DFT results

HfSSe [P3m1, no. 156] by hybrid DFT (HSE06) => theoretical largest spacing between adjacent energy levels near the Fermi level 0.879 eV, theoretical gap between the highest occupied and lowest unoccupied levels 0.879 eV
SnSi5 [P-3m1], In substituting for Si (site 4 of 5), 1 in 30 by DFT-PBEsol => D(E) averaged from about 0.4 eV below to about 0.4 eV above EF 0.138 states/eV per atom
ilmenite-type LiNbO3, (11-20) slab, 7.8 Å slab by DFT-PBEsol => γ_surf 0.98 J/m²
MoSTe [Cm, no. 8], free-standing 2D crystal, thickness 1 layer by DFT (LDA) (remark: doubtful) => ionization potential 5.18 eV
Li2ZnSi2O6 [P2, no. 3] by DFT-PBE => formation energy -2.40 eV atom⁻¹
WS3 [P4/ncc, no. 130] by rev-vdW-DF2 => theoretical band gap Eg 0.82 eV
ordered W0.5Mo0.5Si2 [Cmmm, no. 65], neutral vacant W site (Va_W), supercell size: 36 atoms by DFT-PBEsol => D(E) averaged from about 0.4 eV below to about 0.4 eV above EF 0.126 states/eV per atom
ScInAlN3 [P3m1, no. 156], (11-20) slab, 6.2 Å slab by DFT-PBEsol => γ_surf 2.13 J/m²
TaTi3Si4 [Pmmm, no. 47], neutral vacant Ta site (Va_Ta), 32-atom host supercell, chemical potentials taken from the elemental phases by PET-OMAD-S (machine-learned potential) => defect formation enthalpy ΔHf 1.27 eV
rock-salt PbSe, substitutional Bi impurity at the Se site (Bi_Se), substituted fraction x = 1/16 by DFT-PBE => a-axis length 6.239 Å, mean dopant-site bond length (CN = 6) 3.197 Å, ΔV_atom/V_atom 1.012 %
chalcopyrite CuGaSe2, (110) slab, 9.8 Å slab by DFT-PBE => conduction band minimum below the vacuum level 4.03 eV; vs expt.: CuGaSe2 (I-42d): electron affinity = 4 eV
HgZnS2 [P3m1], (11-20) surface, 5.9 Å film by AM05 => theoretical band gap Eg 2.17 eV
LuTaS2Se2 [Pm, no. 6], free-standing 2D crystal, thickness 1 layer by DFT (LDA) (remark: doubtful: it includes the strain energy of another functional's geometry) => formation energy -1.22 eV atom⁻¹
In5NP2As2 [R3m, no. 160], (11-20) slab, 6.2 Å slab by DFT-PBE => mean nearest-neighbour distance 2.466 Å, slab thickness d between the centres of the outermost atoms 4.983 Å, minimum nearest-neighbour distance 2.102 Å
ZrCrRu2 [P4/mmm, no. 123], (110) slab, 8.9 Å slab by RPBE => net magnetic moment μ 0.52 μB per atom
MoPt3SSe4Te3 [Pm] by DFT (LDA) (remark: doubtful: it includes the strain energy of another functional's geometry) => mixing enthalpy with respect to Pm Mo4SSe4Te3 and Pm Pt4SSe4Te3 94.24 meV atom⁻¹
SnGe4SeTe4 [Cm, no. 8] by DFT (LDA) => theoretical largest spacing between adjacent energy levels near the Fermi level 0.404 eV, theoretical gap between the highest occupied and lowest unoccupied levels 0.404 eV
D03 Fe3Ni, substitutional Mn impurity at the Ni site (Mn_Ni), substituted fraction x = 1/8 by DFT-PBEsol => energy of substitution 0.30 eV
Ag, slab model of the (10-10) surface, around 10 Å in thickness by DFT-PBEsol => workfunction 4.54 eV
GeSb2Se2Te2 [R3m] by MACE-MPA-0 (machine-learned potential) (remark: doubtful: it includes the strain energy of another functional's geometry) => formation energy -0.19 eV atom⁻¹
MnP-type NiSi, (001) slab, 5.6 Å slab by DFT (r2SCAN) => D(E) averaged from about 0.2 eV below to about 0.2 eV above EF 0.587 states/eV per atom
Mn3Fe3Co2 [P-4m2], Ni substituting for Fe (next to 4 Fe and 4 Mn), 16.7% Ni by DFT-PBEsol => D(E) averaged from about 0.4 eV below to about 0.4 eV above EF 1.123 states/eV per atom, spin polarisation near the Fermi level 20.51 %, total spin magnetic moment of the cell 29.81 μ_B, maximum local spin moment 2.556 μ_B
Mo2CoNi [Pmmm, no. 47], (110) slab, 8.6 Å slab by DFT (LDA) => γ_surf 3.04 J/m²
AlInGa2S6 [R3, no. 146], substitutional Ge impurity at the Ga site (Ge_Ga) (site 1 of 2), substituted fraction x = 1/6 by DFT-PBEsol (remark: doubtful: the moment doesn't fit the electron count, so bands are partly filled on this k-mesh) => total spin magnetic moment of the cell 0.875 μ_B, maximum local spin moment 0.164 μ_B
ordered Mg0.25Zn0.75S [P3m1, no. 156] by HSE06@PBE => theoretical largest spacing between adjacent energy levels near the Fermi level 3.309 eV, theoretical gap between the highest occupied and lowest unoccupied levels 3.309 eV; vs expt.: Mg0.25Zn0.75S (alloy, P63mc): band gap = 3.95 eV (film, 300 K, optical transmission)
Cu [Fm-3m, no. 225], neutral interstitial N atom (N_i), 27-atom host supercell, chemical potentials taken from the elemental phases by PET-MAD-S 1.6 (machine-learned potential) => defect formation enthalpy ΔHf 2.00 eV
Ta2NbN3 [Pmc21, no. 26], neutral vacant Nb site (Va_Nb), 24-atom host supercell, chemical potentials taken from the elemental phases by optB88-vdW (remark: doubtful: it includes the strain energy of another functional's geometry) => defect formation enthalpy ΔHf 4.23 eV
Ga2Al3As4Sb [R3m, no. 160] by PBE+D3(BJ) => theoretical gap between the highest occupied and lowest unoccupied levels 0.124 eV
Zr2PdNiSn2 [R3m, no. 160], neutral Sn antisite on the Ni site (Sn_Ni), 24-atom host supercell, chemical potentials taken from the elemental phases by DFT (LDA) (remark: doubtful: it includes the strain energy of another functional's geometry) => defect formation enthalpy ΔHf 3.92 eV
Ti2STe2Se, sheet by DFT-PBEsol => workfunction 5.06 eV
zinc-blende HgTe by DFT-PBEsol (remark: doubtful) => V/N 34.5 Å^3/atom; vs expt.: volume = 33.50 Å³/atom (diffraction)
Mg2CdZnO4 [P4/mmm, no. 123], neutral vacant O site (Va_O) (next to 4 Mg and 2 Zn), supercell size: 32 atoms by HSE06@PBE => theoretical largest spacing between adjacent energy levels near the Fermi level 2.068 eV, theoretical gap between the highest occupied and lowest unoccupied levels 2.068 eV